First-principles data

When In<sub>4</sub>PAs<sub>2</sub>Sb [I-42m] is calculated with HISS+SOC, the calculated smallest direct gap is 0.624 eV. When KRb3Ag4Se4 (potassium rubidium silver selenide) [I4mm] (+5.4% shear strain between [001] and [110]) is calculated with GGA-PBEsol, the calculated smallest direct gap is 0.404 eV. When Cd<sub>3</sub>Se<sub>2</sub>Te [C2] is calculated with PBE0-1/3+SOC, the calculated smallest direct gap is 1.683 eV. When unstrained SiO2 (P42/mnm) is measured, the optical gap is 8.75 eV (single crystal, 290 K, optical absorption threshold). When silicon(IV) oxide (SiO<sub>2</sub>) [P6<sub>3</sub>22] (+1.12% shear strain between [11-20] and [1-100]) is calculated with TPSSh, the calculated smallest direct gap is 6.867 eV, the energy relative to the unstrained cell is 0.346 meV/atom and the shear stress is 0.605 GPa. We ran DSH on PtTeBr<sub>2</sub> [P2<sub>1</sub>/m] (on the lattice of PtTeCl2) and found that its calculated smallest direct gap is 1.865 eV. When Cd<sub>3</sub>Zn<sub>3</sub>S<sub>2</sub>Te<sub>4</sub> [Cm] (+0.5% biaxial strain in the (001) plane) is calculated with LC-ωPBE, the calculated smallest direct gap is 5.922 eV. In experiments on MgZnO2 (alloy, P63mc), the band gap is 4.5 eV (film). We ran HSE06 hybrid DFT on MgZnO<sub>2</sub> [R3m] and found that its calculated smallest direct gap is 3.259 eV. When Cd4Zn3S6Se [R3m] (at 3 GPa) is calculated with r2SCAN0, the calculated smallest direct gap is 2.802 eV. In experiments on unstrained Ag3PS4 (Pmn21), the band gap is 2.43 eV (powder, diffuse reflectance). When silver orthothiophosphate (Ag<sub>3</sub>PS<sub>4</sub>) [Pmn2<sub>1</sub>] (-0.5% biaxial strain in the (100) plane) is calculated with r2SCAN meta-GGA, the calculated smallest direct gap is 1.565 eV. We ran r2SCAN meta-GGA on In<sub>2</sub>Al<sub>3</sub>PAs<sub>4</sub> [I-4m2] (at 2 GPa) and found that its calculated smallest direct gap is 1.550 eV. When Ca<sub>4</sub>SOF<sub>4</sub> [C2/m] is calculated with HISS, the calculated smallest direct gap is 6.085 eV. We ran HSE06 hybrid DFT on ZnAl<sub>2</sub>SeTe<sub>3</sub> [P1] (-2.25% uniaxial strain along [001], other dimensions held) and found that its calculated smallest direct gap is 2.530 eV. When GeSi<sub>2</sub> [I4<sub>1</sub>/amd] is calculated with HSE06 hybrid DFT, the calculated smallest direct gap is 1.069 eV. We ran r2SCANh on In<sub>3</sub>Al<sub>3</sub>NP<sub>5</sub> [P3m1] (+1.5% uniaxial strain along [1-100], other dimensions held) (remark: doubtful) and found that its calculated smallest direct gap is 0.350 eV. When barium zinc oxide (BaZnO<sub>2</sub>) [Cmcm] is calculated with DFT-LDA, the calculated smallest direct gap is 2.193 eV. When TiZrS<sub>3</sub>Se [Cm] is calculated with HSE06 hybrid DFT, the calculated smallest direct gap is 0.982 eV.